Calculated properties

Ba4RhAsBr2 in No. 10 / GW (G₀W₀@r²SCAN) / calculated band gap: 1.6 eV
MnWO4 in P-1, on the lattice of CuWO4 / HISS / largest spin moment on one atom: 4.329 μB; vs observed: unstrained MnWO4 (wolframite, monoclinic P2/c): ordered moment 4.5 μB (for Mn, 9 K, neutron diffraction)
LaInS2 in No. 194 / r2SCAN / volume: 29 Å³/atom
In2GaTe3 in P-3m1 / SCAN / calculated band gap: 0.0 eV
RbB3S5 in No. 1 / r²SCAN+SOC (remark: doubtful) / hole mass (harmonic mean over directions): 2.738 m_e
ZnCdGa4O8 in No. 12, [001], [010] shear strain component = +3.6% / B3LYP / calculated smallest direct gap: 3.013 eV
B2NP in No. 156, pressurized to 8 GPa / LDA / volume: 8 Å³/atom
Hf3TiRh4As4 in No. 215 / SOGGA11 / bulk modulus: 157 GPa